cubic PbF2 in Fm-3m, 10 GPa | LDA | V/N: 14.7 Å³/atom; vs observed: PbF2 (Fm-3m) at ambient pressure: volume = 17.46 Å³/atom (diffraction)
pyrite-type OsTe2 | PBE (remark: doubtful) | density of states within about 0.4 eV of the Fermi energy: 0.106 states/eV per atom
hexagonal LuTaS2 in P-6m2 | PET-OMat-S (machine-learned potential) | V/N: 21.0 Å³/atom
orthorhombic TiHfN in Pmn21 | PBE | density of states within about 0.2 eV of the Fermi energy: 0.449 states/eV per atom
delafossite AgInO2 in R-3m, at 10 GPa | revTPSS | calculated band gap E_g: 0.38 eV; vs observed: AgInO2 (R-3m) at ambient pressure: band gap = 2.0 eV
hcp Cd, (10-10) biaxial strain, ε = -0.75% | PBEsol | room-temperature resistivity: 7.4 μΩ·cm; vs observed: unstrained Cd (P63/mmc): resistivity = 7.27 μΩ cm (295 K, handbook value)
AlSb in F-43m | PET-OMAD-S (machine-learned potential) | V/N: 29.2 Å³/atom; vs observed: volume = 28.86 Å³/atom (diffraction)
cubic PtHfSi in F-43m | PET-OMAD-S (machine-learned potential) | V/N: 18.4 Å³/atom; vs observed: PtHfSi (Pnma): volume = 15.91 Å³/atom (diffraction)
O3-RhNaO2, (0001) biaxial strain, ε = +3% | PBE | E_strained − E_unstrained: 16.98 meV per atom | average of the two in-plane principal stresses (tension taken as positive): 8.173 GPa
tetragonal MoTaNb in I4mm, same cell size and shape as NbWMo | RPBE | density of states within about 0.2 eV of the Fermi energy: 0.901 states/eV per atom | mean Fermi velocity ⟨v_F⟩: 5.220 10⁵ m/s
Pt | PBE+SOC | calculated band gap E_g: 0.00 eV; vs observed: band gap = 0 eV (a metal, no gap)
rhombohedral NaNCO in R3m | PBEsol | calculated direct band gap: 4.563 eV
2H-MoSSe in P63mc, (0001) biaxial strain, ε = +2% | GW (G0W0 from PBEsol) | calculated band gap E_g: 1.04 eV; vs observed: MoSSe (Janus 1H monolayer, P3m1): optical gap = 1.75 eV (monolayer, 77 K, photoluminescence)
LiScS2 in R-3m, +1.5% uniaxial strain along [1-100] | PET-MAD-S 1.6 (machine-learned potential) | V/N: 18.1 Å³/atom
hcp Mg in P63/mmc, at 4 GPa | PBEsol | cell parameter a: 3.095 angstrom | lattice parameter c: 4.959 angstrom | crystallographic density D_x: 1.962 g/cm^3 | average distance from each atom to its closest neighbor: 3.056 angstrom | minimum first-shell distance around Mg: 3.056 angstrom | distance from Mg to its farthest first-shell neighbor: 3.095 angstrom; vs observed: Mg (hex, P63/mmc) at ambient pressure: a = 3.21 Å, density = 1.74 g/cm³
Ir, 5 GPa | rev-vdW-DF2 | calculated band gap E_g: 0.00 eV; vs observed: Ir (fcc, Fm-3m) at ambient pressure: band gap = 0 eV (a metal, no gap)
GaAl2N3 in P3m1 | r2SCAN+SOC (remark: doubtful) | hole effective mass (harmonic mean over directions): 0.587 m₀
ZnO, (0001) biaxial strain, ε = +1.2% | rigid-ion Morse (force field) | E_strained − E_unstrained: 1.844 meV per atom | average of the two in-plane principal stresses (tension taken as positive): 2.058 GPa
cubic Sn in Fm-3m | PBE+D3(BJ) | calculated band gap E_g: 0.00 eV; vs observed: Sn (α): band gap = 0.0 eV (300 K, direct)
trigonal VTaC in P3m1 | LDA | heat of formation: -0.52 eV/atom
hexagonal La2O3, +1% uniaxial deformation along [11-20] | PBE+D3(BJ) | calculated direct band gap: 3.990 eV; vs observed: La2O3 (C-form, Ia-3): optical gap = 5.6 eV (film, onset of strong absorption, UV absorption edge)
AlBPSb in P3m1 | PBEsol | elastic stiffness c13: 33.20 GPa | elastic stiffness c33: 224.8 GPa | elastic stiffness c44: 41.58 GPa | ν_VRH: 0.234 | Vickers hardness predicted by an empirical model: 8.854 GPa | speed of sound (longitudinal, polycrystalline): 6.417 km/s
CdMgSSe in R3m | MS2 | V/N: 25.6 Å³/atom
tetragonal Ga3InSb4 in P-4m2 | LDA | lowest zone-center optical phonon frequency (negative if imaginary): 40.05 cm⁻¹